LaAg<sub>2</sub>Cd<sub>2</sub> in I4/mmm; PET-MAD-S 1.6 (machine-learned potential); stiffness matrix element C11: 57.38 GPa; stiffness matrix element C12: 71.60 GPa; stiffness matrix element C13: 68.60 GPa; stiffness matrix element C33: 89.59 GPa; stiffness matrix element C44: 13.54 GPa
Cs<sub>2</sub>Na<sub>3</sub>Br<sub>5</sub> in C2/m; mTASK (remark: doubtful); harmonic mean of the directional hole effective masses: 3.669 m0
ZrNiGa in P63/mmc; HSE; average volume per atom: 16 Å3/atom
Sn7Ge2Si5 in R3m; BEEF-vdW; density of states within about 0.4 eV of the Fermi energy: 0.099 states/eV per atom
Cu<sub>2</sub>SnO<sub>4</sub> in C2/m; OFR2; density of states within about 0.2 eV of the Fermi energy: 0.274 states/eV per atom; DOS spin polarization near E<sub>F</sub>: -99.93 %; maximum local spin moment: 0.600 Bohr magnetons
PtPdNiGa in Pmmm; GGA-PBEsol; average volume per atom: 13 Å3/atom
CrRu<sub>2</sub> in C2/m, (001) biaxial strain, ε<sub>∥</sub> = +2.4%, ε<sub>⊥</sub> = 0; BLYP; calculated E<sub>gap</sub>: 0.0 eV
half-Heusler TbPtSb; PET-OMat-S (machine-learned potential); average volume per atom: 24 Å3/atom
Ba<sub>3</sub>WN<sub>3</sub> in Cmcm; r²SCAN; density of states within about 0.4 eV of the Fermi energy: 0.369 states/eV per atom
post-perovskite magnesium metagermanate in Cmcm; HSE; calculated smallest direct gap: 4.735 eV; vs experimental value: MgGeO3 (Pbca): optical gap = 5.68 eV (polycrystal, 295 K, diffuse reflectance)
Y<sub>2</sub>CoCuO<sub>6</sub> in R-3; HSE (remark: doubtful: it includes the strain energy of another functional's geometry); E<sub>f</sub>: -2.3 eV atom⁻¹
CaLa2Ni4Ga2 in C2/m, +1.5% shear strain between [001] and [010]; TASK; density of states within about 0.2 eV of the Fermi energy: 0.561 states/eV per atom
FeC4O4 in Ibam, +2% uniaxial strain along [100], other dimensions held; r²SCAN+rVV10 (remark: doubtful); electron effective mass m*: 6.79 m0
ZrCdMg<sub>2</sub> in P4/mmm; HSE12+SOC; average volume per atom: 21 Å3/atom
InYAl in P-62m; PET-MAD-S 1.6 (machine-learned potential); lowest ω<sub>opt</sub>(Γ) (< 0 if imaginary): 91.03 1/cm
Pd<sub>3</sub>Si<sub>4</sub> in C2/m, (001) in-plane biaxial strain of +1%; PET-OMat-S (machine-learned potential); average volume per atom: 16 Å3/atom